PBEsol gives rhombohedral CsN3 (cesium azide) (R-3m) a lowest optical phonon frequency at Γ (imaginary shown as negative) of 99.48 cm-1, a direction-averaged optical dielectric constant of 2.331, a long-wavelength index of refraction (isotropic average) of 1.527 and a signed birefringence (nε − nω) of 0.355.

In experiments on unstrained TiO2 (P42/mnm), the electronic permittivity is 6.34 (average over crystal directions). In experiments on unstrained TiO2 (anatase, I41/amd), the refractive index is 2.5 (visible light, approximate average value). PBEsol predicts that titania-II (uniaxially strained by +2.4% along [010]) has a lowest optical phonon frequency at Γ (imaginary shown as negative) of 143.6 cm-1, a direction-averaged optical dielectric constant of 7.357 and a long-wavelength index of refraction (isotropic average) of 2.712.